First-principles data

- Ba2O6SnTa in P4/mmm, tetragonal, biaxially strained by +1.2% in the (001) plane: SevenNet-l3i5 (machine-learned potential) strain energy E_s 3.648 meV/atom, half-trace of the in-plane stress tensor (compression negative) 3.221 GPa
- TaNb4CrN6 in P3m1, +1.6% uniaxial strain along [11-20]: r2SCAN volume per atom 10.5 A^3/atom
- AsBInSb in R3m, rhombohedral: PBE lowest zone-centre optic mode frequency (negative when imaginary) 51.94 cm⁻¹
- CdSn3O4 in P4mm, on the lattice of MgSn3O4: rev-vdW-DF2 (remark: doubtful: the gap is so narrow that the bands may be inverted) CBM effective mass 0.85 mₑ
- B2 PtAl in Pm-3m: PBE (remark: without LO-TO splitting) maximum zone-center phonon frequency (no LO-TO splitting) 210 cm⁻¹
- ordered W0.5Mo0.5S1.5Se0.5 in P3m1, trigonal, biaxially strained by +3% in the (0001) plane: MACE-MPA-0+D3(BJ) (machine-learned potential) strain energy E_s 27.88 meV/atom, half-trace of the in-plane stress tensor (compression negative) 7.608 GPa
- CuIn2Sn2 in C2/c, monoclinic: PBEsol (remark: doubtful: the k-mesh, or the interpolation on it, may be too coarse) density of states N(E) averaged over approximately E_F ± 0.2 eV 0.347 states/eV per atom
- NaNbO3 in R3m: PBE volume per atom 12.8 A^3/atom [expt.: NaNbO3 (Pbcm): volume 11.88 Å³/atom (diffraction)]
- ordered MoS0.5Se0.75Te0.75 in P3m1, trigonal: PBE (remark: doubtful: it includes the strain energy of another functional's geometry) ΔE_f -0.50 eV per atom
- L10 CuNi: LDA volume per atom 10.4 A^3/atom
- HfSSe in P-3m1, trigonal, +3% biaxial (0001) strain at constant perpendicular cell length: r²SCAN+rVV10 lowest zone-centre optic mode frequency (negative when imaginary) 13.56 cm⁻¹
- HgPb3STe3 in Pmm2: LDA ΔE_f -0.31 eV per atom
- ordered Zr0.5Ti0.5Si0.5Ge0.5 in Pmmm, orthorhombic: PBEsol density of states N(E) averaged over approximately E_F ± 0.2 eV 0.547 states/eV per atom, average v_F 3.710 10⁵ m/s
- ordered Hf0.25Zr0.75O2 in Amm2, orthorhombic, uniaxially strained by +0.5% along [100]: HSE06@PBE calculated minimum direct band gap 6.246 eV
- Ca3Ga in Fm-3m, cubic, lattice fixed to that of Sr3Ga: PBEsol calculated bandgap energy 0.00 eV
- Co3Ga2Mn3 in P-4m2, tetragonal: PBEsol total magnetic moment per atom 1.38 μB per atom
- Al2BN3 in P3m1, trigonal, under 12 GPa: GW (G₀W₀@PBE) calculated bandgap energy 4.47 eV
- TlAlSb2 in P-4m2: PBE single-crystal elastic constant C44 25.01 GPa, VRH Poisson's ratio 0.282, polycrystalline longitudinal elastic wave velocity v_l 3.347 km/s, transverse sound velocity v_t of the polycrystalline aggregate 1.846 km/s, Debye temperature from elastic constants 187.9 K
- As2Cl2PtZr in P2/m, monoclinic, under 4.5 GPa: r²SCAN+D3(BJ) maximum distance from Cl to its first-shell neighbors 2.528 angstrom, relative change in volume ΔV/V_0 -7.819 %
- ordered W0.5Mo1.5N in Imm2, orthorhombic: PET-MAD-S 1.6 (machine-learned potential) volume per atom 12.1 A^3/atom
- rutile O2Ti in P42/mnm, tetragonal: HSE06 calculated bandgap energy 3.39 eV [expt.: band gap 3.0 eV (rutile, direct)]
- Ag4NBr in P-43m: revPBE lowest zone-centre optic mode frequency (negative when imaginary) 10.61 cm⁻¹
- ordered Zr0.5Ti0.5O2 in I41/amd, tetragonal, biaxially strained by +1.5% in the (100) plane: LDA harmonic average of the effective mass of holes over crystal directions 2.886 mₑ
- ordered Ta0.5Nb0.5Si in R-3m, rhombohedral, lattice fixed to that of TaMoSi2: r2SCAN average distance from each atom to its closest neighbor 2.530 angstrom, average distance from the Nb site to its 6 nearest neighbors 2.532 angstrom